In the lab, CrF3 (R-3c) shows a bulk modulus of 29.2 GPa. According to r2SCAN+U, CrF3 (Im-3) has a bulk modulus K of 50 GPa. At the DFT-r2SCAN level, YOs2C2 (P-3m1) shows a bulk modulus K of 232 GPa. According to DFT-r2SCAN, LuAuSi (P-6m2) has a bulk modulus K of 95 GPa. At the DFT-r2SCAN level, MgPd9TlPb (I4mm) shows a bulk modulus K of 145 GPa. When PbF2 (Fm-3m) is measured, the bulk modulus is 64 GPa (neutron diffraction under pressure). At the DFT-r2SCAN level, PbF2 (Fm-3m) shows a bulk modulus K of 77 GPa. At the r2SCAN+rVV10 level, VO(OH) (Pna21) shows a bulk modulus K of 164 GPa. At the DFT-PBE level, KB6 (Pm-3m) shows a bulk modulus K of 133 GPa. At the DFT-PBEsol level, SmMnCoSiC (C2/m) shows a bulk modulus K of 174 GPa.